Calculated properties

crystal, symmetry, case, theory, remark, result, experiment
rhombohedral Al3GaZnMgO8, R3m, -, HSE06@PBE, -, calculated band gap 5.81 eV, -
As2Se3, R-3m, "sheet, 2 layers", PBE+D3, -, cleaving energy 0.34 J m-2, -
orthorhombic PbMg (1 0 0) surface, Pmma, 16.0 Å thick, DFT-LDA, "doubtful: the k-mesh, or the interpolation on it, may be too coarse", D(E) averaged from about 0.2 eV below to about 0.2 eV above E_F 0.390 states/eV per atom, -
beta-trisilicon tetranitride, -, -, LAK, doubtful: it includes the strain energy of another functional's geometry, formation energy -1.28 eV/atom, "formation enthalpy = -828 kJ/mol (powder, 298.15 K, fluorine combustion calorimetry)"
cubic PtMg2Li, Fm-3m, "neutral V(Pt) center, 32-atom supercell, referenced to the pure elements", optB88-vdW, doubtful: it includes the strain energy of another functional's geometry, ΔE_f 2.95 eV, -
SiGeC2, P-4m2, "N substituting for C (next to 4 Si), 1 in 16", DFT (r2SCAN), -, energy of substitution 0.05 eV, -
hexagonal Ga2InN3, P6_3mc, "neutral V(Ga) center (site 1 of 2), simulation box of 36 atoms", DFT (PBE), "doubtful: the moment doesn't fit the electron count, so bands are partly filled on this k-mesh", net spin magnetic moment per cell 2.747 μ_B; maximum spin magnetic moment on a single atom 0.475 μ_B, -
orthorhombic Sn4Cu (1 1 0) surface, Ccce, 5.6 Å thick, r2SCAN+SOC, -, work function φ 4.41 eV, -